Calculated properties

compound & symmetry & system & method & remark & result & experiment \\
\hline
zinc-blende ZnS & - & - & DFT (r2SCAN) & - & average phonon frequency of the Zn atoms 151 1/cm; average phonon frequency of the S atoms 278 1/cm & - \\
Ba1 Bi2 Sr2 & P3̄m1 & - & HSE06+SOC & - & thermopower S (undoped, a direction, 600 K) -760 uV/K; thermopower S (undoped, a direction, 900 K) -500 uV/K; Seebeck tensor component Scc at 600 K without doping -173 uV/K; Seebeck tensor component Scc at 900 K without doping -208 uV/K & - \\
As3 Sb1 Si2 Zn2 & C2 & electrons in the conduction band & HSE06+SOC & - & Seebeck coefficient (1e+18 cm⁻³ doping, 600 K) -439 uV/K; Seebeck coefficient (1e+19 cm⁻³ doping, 600 K) -267 uV/K; Seebeck coefficient (1e+20 cm⁻³ doping, 600 K) -169 uV/K; Seebeck coefficient (1e+21 cm⁻³ doping, 600 K) -82 uV/K & - \\
Zn2Cr3O8 & P63mc & at 600 K & r²SCAN+U & - & phononic part of the thermal conductivity for heat flow along the crystallographic a axis 4.6 W/(m·K); b-direction phonon thermal conductivity kph 4.6 W/(m·K); κph ∥ c 2.7 W/(m·K) & - \\
Ni4 O8 Sr1 & R3̄m & - & r²SCAN+U & without LO-TO splitting & highest phonon wavenumber at q = 0 (without LO–TO splitting) 653 1/cm & - \\
In1 La1 O1 Se2 & P4/nmm & electrons in the conduction band & r²SCAN+SOC & The undoped crystal's own electrons and holes change the coefficient by 10 μV/K or more up to 10¹⁸ per cm³ at 900 K, and the second set's often at heavier doping and lower temperature too. Those values hang on the gap, and on giving electrons and holes the same relaxation time. r2SCAN usually makes a gap too narrow. HSE06 gives these bands a gap of 1.59 eV & Seebeck coefficient (1e+18 cm⁻³ doping, 900 K) -618 uV/K; Seebeck coefficient (1e+19 cm⁻³ doping, 900 K) -476 uV/K; Seebeck coefficient (1e+20 cm⁻³ doping, 900 K) -286 uV/K; Seebeck coefficient (1e+21 cm⁻³ doping, 900 K) -144 uV/K & - \\
Al1 H6 Nd1 & R3̄m & - & DFT (r2SCAN) & 4f levels left out & calculated minimum direct energy gap 3.24 eV & - \\
Al1 Cu1 Ge1 Te4 & I4̄ & valence-band holes & r²SCAN+SOC & The undoped crystal's own electrons and holes change the coefficient by 10 μV/K or more up to 10¹⁸ per cm³ at 300 K, up to 10¹⁹ at 600 K and up to 10²⁰ at 900 K, and the second set's often at heavier doping and lower temperature too. Those values hang on the gap, and on giving electrons and holes the same relaxation time. r2SCAN usually makes a gap too narrow. HSE06 gives these bands a gap of 0.56 eV & peak thermoelectric power factor per relaxation time at 300 K for a thermopower magnitude of 100 μV/K or more 5.2 ×10¹⁰ W/(m K² s); peak thermoelectric power factor per relaxation time at 600 K for a thermopower magnitude of 100 μV/K or more 25 ×10¹⁰ W/(m K² s) & - \\
Ba7In2Se6F8 & C2/m & holes & HSE06+SOC & - & Seebeck coefficient (1e+18 cm⁻³ doping, 600 K) 627 uV/K; Seebeck coefficient (1e+19 cm⁻³ doping, 600 K) 430 uV/K; Seebeck coefficient (1e+20 cm⁻³ doping, 600 K) 236 uV/K; Seebeck coefficient (1e+21 cm⁻³ doping, 600 K) 94 uV/K & - \\
α-PbAlO(BO₃) & - & - & DFT (r2SCAN) & - & average ħω_LO 60 meV & - \\
barringerite (Fe₂P) & - & - & DFT (r2SCAN) & - & dω_max/dP 4.2 cm-1/GPa; mode Grüneisen parameter of the highest-frequency phonon 2.05; minimum mode Grüneisen parameter γ_min (ω ≥ 50 cm-1) 1.21; B 224 GPa & bulk modulus 165 GPa (powder) \\
SrGa2Se4 & Cccm & electrons & HSE06+SOC & - & Seebeck coefficient (1e+18 cm⁻³ doping, 600 K) -458 uV/K; Seebeck coefficient (1e+19 cm⁻³ doping, 600 K) -266 uV/K; Seebeck coefficient (1e+20 cm⁻³ doping, 600 K) -123 uV/K; Seebeck coefficient (1e+21 cm⁻³ doping, 600 K) -46 uV/K & - \\
As4 Se3 & R3̄m & - & r²SCAN+SOC & The undoped crystal's own electrons and holes change the coefficient by 10 μV/K or more up to 10¹⁹ per cm³ at 300 K, up to 10²⁰ at 600 K and up to 10²⁰ at 900 K, and the second set's often at heavier doping and lower temperature too. Those values, of which some even have their sign reversed, hang on the gap, and on giving electrons and holes the same relaxation time. r2SCAN usually makes a gap too narrow. HSE06 gives these bands a gap of 0.14 eV & intrinsic Seebeck coefficient at 300 K 15 uV/K; intrinsic Seebeck coefficient at 600 K -24 uV/K; intrinsic Seebeck coefficient at 900 K -48 uV/K & - \\
tetragonal tungsten bronze NaBa₂Nb₅O₁₅ & P4bm & - & DFT (r2SCAN) & has imaginary modes; without LO-TO splitting & highest phonon wavenumber at q = 0 (without LO–TO splitting) 901 1/cm & - \\
Mg4Te3Se & P-4m2 & - & r²SCAN+rVV10 & - & square root of the per-axis mean-square displacement (MSD) of Mg at 298 K 0.136 Å; square root of the per-axis mean-square displacement (MSD) of Te at 298 K 0.127 Å; square root of the per-axis mean-square displacement (MSD) of Se at 298 K 0.120 Å & - \\
Sr2CaAl2As4 & C2/m & - & r²SCAN and r²SCAN+rVV10 & - & static dielectric constant κ 17 & - \\
Nd1 Rb1 Te2 & R3̄m & - & hybrid DFT (HSE06) & - & ion-clamped dielectric constant 5.74; real part of the refractive index 2.39; birefringence 0.358; R (below Eg) 0.169; clamped-ion polarisability 22.7 Å³ per formula unit & - \\
Ca1 Sn2 Te3 & Immm & - & r²SCAN+rVV10 & - & rms vibrational amplitude of Te in the a direction at 298 K 0.107 Å; square root of the b-axis mean-square displacement of Te at 298 K 0.109 Å; root mean square atomic displacement (Te, ∥ c, 298 K) 0.105 Å & - \\
MgMnO(PO4) & Cc & - & r²SCAN+U & - & square root of the per-axis mean-square displacement (MSD) of Mg at 0 K 0.056 Å; square root of the per-axis mean-square displacement (MSD) of Mn at 0 K 0.038 Å; square root of the per-axis mean-square displacement (MSD) of P at 0 K 0.040 Å; square root of the per-axis mean-square displacement (MSD) of O at 0 K 0.057 Å & - \\
V₄AlC₃ MAX phase & - & - & DFT (r2SCAN) & - & TCR at 300 K 0.46 % per K; ρ(77 K) 2.0 μΩ·cm; ρ_wire (8 nm, 300 K, best of three axes) 45 μΩ·cm; 300 K current-weighted mean free path of conduction electrons 6.3 nm; τ_Drude (300 K) 21 fs; Wiedemann–Franz electronic thermal conductivity at 300 K 20 W/(m·K) & - \\
Ba1 Mn1 Se3 Zn1 & Cmcm & - & r²SCAN+rVV10 & - & square root of the per-axis mean-square displacement (MSD) of Ba at 0 K 0.043 Å; square root of the per-axis mean-square displacement (MSD) of Zn at 0 K 0.047 Å; square root of the per-axis mean-square displacement (MSD) of Mn at 0 K 0.055 Å; square root of the per-axis mean-square displacement (MSD) of Se at 0 K 0.045 Å & - \\
RuO2 & P42/mnm & - & DFT (r2SCAN) & - & net spin moment 0.0 μB/atom & - \\
antifluorite Mg₂Ge & - & electrons in the conduction band & r²SCAN+SOC & The undoped crystal's own electrons and holes change the coefficient by 10 μV/K or more up to 10¹⁹ per cm³ at 600 K and up to 10¹⁹ at 900 K, and the second set's often at heavier doping and lower temperature too. Those values hang on the gap, and on giving electrons and holes the same relaxation time. r2SCAN usually makes a gap too narrow. HSE06 gives these bands a gap of 0.44 eV & Seebeck coefficient (1e+18 cm⁻³ doping, 300 K) -422 uV/K; Seebeck coefficient (1e+19 cm⁻³ doping, 300 K) -230 uV/K; Seebeck coefficient (1e+20 cm⁻³ doping, 300 K) -82 uV/K; Seebeck coefficient (1e+21 cm⁻³ doping, 300 K) -31 uV/K & - \\
Al9 Ni3 Y1 & R32 & - & DFT (r2SCAN) & - & ρ (I ∥ a) at 300 K 12 μΩ·cm; c-axis resistivity at 300 K 14 μΩ·cm & - \\